{"formula": "ScGaN2", "sg": "P3m1", "case": "(11-20) surface, 10.2 Å film", "xc": "HSE", "E_vac − E_VBM [eV]": 5.00}
{"formula": "tetragonal SrTiO3", "sg": "I4/mcm", "case": "(100) surface, 11.0 Å film", "xc": "HSE", "E_vac − E_VBM [eV]": 7.28, "lab value": "SrTiO3 (cubic perovskite, Pm-3m): ionisation energy = 7.5 eV ((001) face, photoelectron spectroscopy)"}
{"formula": "TaNbO5", "sg": "Cm", "case": "(010) surface, 9.6 Å film", "xc": "GGA-PBE", "average nearest-neighbour interatomic distance [Å]": 1.881, "film thickness t from the outermost nuclear positions [Å]": 8.685, "shortest interatomic distance [Å]": 1.786}
{"formula": "CdSbS2Br", "sg": "C2/m", "case": "(010) surface, 7.8 Å film", "xc": "GGA-PBEsol", "E_surf [J/m^2]": 0.30}
{"formula": "ZnGeN2", "sg": "#14", "xc": "GGA-PBEsol", "lattice parameter a [Å]": 5.473, "b [Å]": 6.371, "lattice constant c [Å]": 5.470, "volumetric mass density [g/cm³]": 5.784, "average nearest-neighbour interatomic distance [Å]": 1.890, "lattice angle β of the conventional cell [deg]": 91.15}
{"formula": "GaAl4 intermetallic", "case": "(001)-oriented slab, about 12 Å thick ({311} on the underlying cubic axes), with Tl for the outermost Al", "xc": "DFT-LDA", "density of electronic states g(E) within roughly 0.2 eV on either side of the Fermi level [states/eV per atom]": 0.370}
{"formula": "Al4AsP3", "sg": "#215", "xc": "GW (G0W0@PBEsol)", "computed E_g [eV]": 1.90}
{"formula": "tantalum boride Ta3B2", "sg": "#127", "xc": "r²SCAN", "density of electronic states g(E) within roughly 0.4 eV on either side of the Fermi level [states/eV per atom]": 0.264}
{"formula": "hexagonal MoTe2", "case": "neutral point defect V_Te, 24-atom cell, Te-rich", "xc": "GGA-PBE", "remark": "doubtful: it includes the strain energy of another functional's geometry", "formation enthalpy [eV]": 2.58}
{"formula": "AlMo intermetallic", "sg": "#65", "xc": "GGA-PBE", "density of electronic states g(E) within roughly 0.2 eV on either side of the Fermi level [states/eV per atom]": 0.583, "average electron speed at the Fermi level [10⁵ m/s]": 6.561}
{"formula": "rhombohedral Bi", "case": "(11-20) face, 6.9 Å film", "xc": "GGA-PBE", "electron affinity (EA) [eV]": 4.26}
{"formula": "delta-CdI2O6", "xc": "SevenNet-0+D3(BJ) (machine-learned potential)", "V/N [Å^3/atom]": 15.5, "lab value": "volume = 15.86 Å³/atom (diffraction)"}